Calculated properties

## wurtzite AsGa in P6₃mc, No. 186
bond-order (force field) results
shear modulus (VRH average): 40.87 GPa
E_Hill: 103.8 GPa
single-crystal elastic constant C11: 132.2 GPa
single-crystal elastic constant C12: 50.07 GPa
single-crystal elastic constant C13: 43.27 GPa
single-crystal elastic constant C33: 139.1 GPa
experiment: AsGa (F-43m): shear modulus = 46.6 GPa, Young's modulus = 124 GPa

## AlB5N6 in Amm2, at 1.5 GPa
GFN1-xTB (tight binding) results
cell volume per atom: 9.8 Å³ per atom

## γ-In₂Se₃ in P6₁, No. 169
PBEsol results
cell volume per atom: 28.7 Å³ per atom
experiment: volume = 28.22 Å³/atom (diffraction)

## Co-Cu compound CoCu in Fd3̄m, No. 227
PBEsol results
crystallographic density Dx: 9.285 g/cc
average nearest-neighbor distance: 2.493 Å
unit-cell edge length a: 7.050 Å